KLiSO4 (P31c), Na substituting for Li, 1 in 6
functional: HSE
a-axis length: 5.226 Å
lattice parameter c: 8.752 Å
average bond length at the dopant site (4 nearest neighbors): 2.189 Å
change in average atomic volume: 3.039 %

Hf<sub>4</sub>Co<sub>7</sub>Ge<sub>6</sub> (Im-3m), In<sub>Hf</sub> defect, 1 in every 8 substituted
functional: r²SCAN
a-axis length: 7.791 Å
average bond length at the dopant site (12 nearest neighbors): 2.787 Å
change in average atomic volume: 0.441 %

MgV<sub>4</sub>O<sub>10</sub> (Amm2)
functional: r²SCAN
a-axis length: 11.18 Å
lattice constant b: 3.601 Å
lattice parameter c: 10.02 Å

Fe<sub>2</sub>Pt<sub>3</sub> (Fdd2)
functional: r²SCAN
a-axis length: 9.357 Å
lattice constant b: 13.03 Å
lattice parameter c: 4.748 Å
calculated density: 15.99 g cm⁻³
average distance from each atom to its closest neighbor: 2.568 Å
minimum atomic pair distance r<sub>min</sub>: 2.561 Å

rubidium hexabromotellurate (I4/m), I<sub>Br</sub> defect (1-fold site), 1 in every 24 substituted
functional: r²SCAN
a-axis length: 7.618 Å
lattice parameter c: 11.21 Å
mean distance between the dopant and the closest atom: 2.912 Å
change in average atomic volume: 1.271 %

NbAu<sub>4</sub>Ag (P4/mmm)
functional: r²SCAN
a-axis length: 2.936 Å
lattice parameter c: 12.15 Å

LuB<sub>2</sub>C<sub>2</sub> (P4/mbm)
functional: r²SCAN
a-axis length: 5.307 Å
lattice parameter c: 3.453 Å
calculated density: 7.535 g cm⁻³
average distance from each atom to its closest neighbor: 1.736 Å
mean interatomic distance between lutetium and its 16 nearest neighbouring atoms: 2.661 Å
lab value: a = 5.321, c = 3.447 Å (neutron powder diffraction)

Ba<sub>3</sub>CaFe<sub>2</sub>O<sub>9</sub> (P-3m1)
functional: r²SCAN
a-axis length: 5.678 Å
lattice parameter c: 7.048 Å

RhAl<sub>5</sub> (I4/mcm)
functional: r²SCAN
a-axis length: 6.391 Å
lattice parameter c: 9.661 Å

Sn3Ge6Si (Cm), C substituting for Ge (site 2 of 6), 1 in 18
functional: r²SCAN
a-axis length: 13.62 Å
lattice constant b: 4.140 Å
lattice parameter c: 10.15 Å
average bond length at the dopant site (4 nearest neighbors): 2.080 Å
change in average atomic volume: -3.877 %

Ti3Mo2Si3C8 (P3m1)
functional: r²SCAN
a-axis length: 3.177 Å
lattice parameter c: 21.96 Å

LaYS3 (P21/m), As substituting for S (5-fold site), 1 in 24
functional: HSE
a-axis length: 7.922 Å
lattice constant b: 4.021 Å
lattice parameter c: 7.940 Å
average bond length at the dopant site (5 nearest neighbors): 2.998 Å
change in average atomic volume: 0.690 %

TiAg2Al9 (P4/mmm), Mg substituting for Ag, 1 in 8
functional: r²SCAN
a-axis length: 3.975 Å
lattice parameter c: 12.34 Å
average bond length at the dopant site (12 nearest neighbors): 2.868 Å
change in average atomic volume: 0.282 %

SrLaFeSnO<sub>6</sub> (Pc)
functional: r²SCAN
remark: not the ground state
a-axis length: 5.641 Å
lattice constant b: 5.678 Å
lattice parameter c: 9.765 Å

Tl<sub>3</sub>AsS<sub>3</sub> (R3m), Sn<sub>As</sub> defect, (0001)-oriented, in-plane biaxial strain of +1.6%, 1 of 4 sites doped
functional: GGA-PBEsol
a-axis length: 9.598 Å
lattice parameter c: 6.879 Å
average bond length at the dopant site (3 nearest neighbors): 2.455 Å
change in average atomic volume: 0.458 %

V<sub>5</sub>Pd (C2/m), Cu<sub>Pd</sub> defect, 1 in every 4 substituted
functional: r²SCAN
a-axis length: 4.355 Å
lattice constant b: 12.22 Å
lattice parameter c: 3.002 Å
average bond length at the dopant site (14 nearest neighbors): 2.765 Å
change in average atomic volume: -0.822 %